DFT results

Cs$_{2}$SnI$_{6}$ double perovskite was studied in DFT (r2SCAN), where its cohesive energy equals 2.42 eV per atom.

Within rev-vdW-DF2, CdCl2-type CoCl$_{2}$ is found to have a formation energy of -0.70 eV/atom. Experiment gives CoCl2 (R-3m) a formation enthalpy of -326 kJ/mol (298 K).

B$_{6}$O (space group No. 166) was studied in HSE06+D3, where its formation energy equals -0.74 eV/atom.

Within LAK, pyrite-type MnSe$_{2}$ is found to have a formation energy of -0.65 eV/atom. Experimentally, it has a formation enthalpy of -180.5 kJ/mol, or -0.62359 eV/atom (298 K).

Within DFT-PBE, zero-dimensional perovskite Cs$_{4}$PbBr$_{6}$ is found to have a volume of 45.6 Å³/atom. Experimentally, Cs4PbBr6 (R-3c) has a volume of 42.74 Å³/atom (293 K, diffraction).

Within revTPSS, La$_{2}$S$_{3}$ (space group No. 62) is found to have a formation energy of -2.29 eV/atom. Experimentally, it has a formation enthalpy of -1184.1 kJ/mol (rhomb, 298 K).

Gd$_{3}$Ga$_{5}$O$_{12}$ (space group No. 230) was studied in DFT-PBE, where its spin moment of Gd equals 6.83 μB.

Within DFT (r2SCAN), LiBaB$_{9}$O$_{15}$ (space group No. 167) is found to have a formation energy of -2.69 eV/atom.

Na$_{2}$SiO$_{3}$ (space group No. 36) was studied in r2SCANh, where its formation energy equals -2.57 eV/atom. When it is measured, the formation enthalpy is -1554.9 kJ/mol (298 K).

BaZnP$_{2}$O$_{7}$ (space group No. 2) was studied in r2SCAN0, where its volume equals 12.9 Å³/atom. When BaZnP2O7 (P-1) is measured, the volume is 13.01 Å³/atom (diffraction).

Within B3LYP, CdCl2-type NiI$_{2}$ (remark: it relaxed far from the starting structure) is found to have an electronic permittivity of 3.71.

Within PBE0, cubic BaSnO3 (space group Pm-3m) is found to have a static dielectric constant of 19.1. In experiments on BaSnO3 (Pm-3m), the static permittivity is 18 (cubic perovskite).

Within DFT (LDA), BaMn2Sb2 (space group I4/mmm) (remark: in its own antiferromagnetic order) is found to have a net magnetic moment of 0.00 μB/atom.

Within LC-ωPBE, FeGa$_{3}$ (space group No. 136) (on the r2SCAN structure) is found to have a calculated band gap of 4.87 eV.

Within vdW-DF2, Na$_{2}$WO$_{4}$ (space group No. 227) is found to have a lattice constant a of 9.258 Å. Measurements on Na2WO4 (Fd-3m) find a = 9.13 Å (298 K, time-of-flight neutron powder diffraction).

Within PBEsol, Reuss's bound at 300 K, on the crystal relaxed again in that, γ-TiAl (space group P4/mmm) is found to have a bulk modulus of 116 GPa. Measurements on TiAl (γ, P4/mmm) find a bulk modulus of 111 GPa.

Bi2CdS4 (space group C2/m) (on the r2SCAN+rVV10 structure) was studied in DD-RSH-CAM with spin-orbit coupling, where its calculated least direct gap equals 1.76 eV.

hexagonal WC (space group P-6m2) was studied in r2SCAN0, where its isotropic shear modulus equals 333 GPa, its isotropic Young's modulus equals 797 GPa, its isotropic Poisson's ratio equals 0.197, its elastic constant C11 equals 812 GPa, its elastic constant C12 equals 260 GPa and its elastic constant C13 equals 178 GPa. In the lab, WC (P-6m2) shows a shear modulus of 270 GPa (298 K), a Young's modulus of 696 GPa (simple hexagonal), a Poisson's ratio of 0.22 (hexagonal), a C11 of 720 GPa (single crystal, ultrasonic pulse-echo), a C12 of 254 GPa (single crystal) and a C13 of 267 GPa (single crystal).

Ba3MgSb2O9 (space group P63/mmc) was studied in r2SCAN+D4, where its volume equals 14.2 Å³/atom. Experiment gives it a volume of 14.21 Å³/atom (diffraction).

Ni (space group Fm-3m) was studied in DFT-PBE, where its isotropic shear modulus equals 96.1 GPa, its isotropic Young's modulus equals 248 GPa, its isotropic Poisson's ratio equals 0.292, its elastic constant C11 equals 280 GPa, its elastic constant C12 equals 159 GPa and its elastic constant C13 equals 159 GPa. In the lab, it shows a shear modulus of 73 GPa (approximate, sample dependent), a Young's modulus of 200 GPa (fcc, 298 K), a Poisson's ratio of 0.312 (fcc), a C11 of 247 GPa (fcc) and a C12 of 147.3 GPa (single crystal, 293 K, adiabatic).

hexagonal Pd$_{2}$Si was studied in BLYP, where its lattice constant a equals 6.600 Å and its lattice constant c equals 3.655 Å. In experiments on Pd2Si (P-62m), a = 6.496, c = 3.433 Å (diffraction).

Within DFT (r2SCAN), EuMg$_{2}$Sb$_{2}$ (space group No. 164) (remark: in its own antiferromagnetic order) is found to have a net magnetic moment of 0.00 μB/atom. In experiments on it, the saturation moment per atom is 1.4 μB (trigonal CaAl2Si2-type, single crystal, in a saturating field, 1.8 K, isothermal magnetization up to 5.5 T).

Within vdW-DF-cx, ulexite (NaCaB$_{5}$O$_{6}$(OH)$_{6}$·5H$_{2}$O) is found to have a formation energy of -1.67 eV/atom.

Li4GeS4 (space group Pnma) was studied in hybrid DFT (HSE06), where its lattice constant a equals 14.031 Å, its lattice constant b equals 7.741 Å and its lattice constant c equals 6.129 Å. As measured, it has a = 14.034, b = 7.755, c = 6.15 Å (diffraction, on the paper's own axes).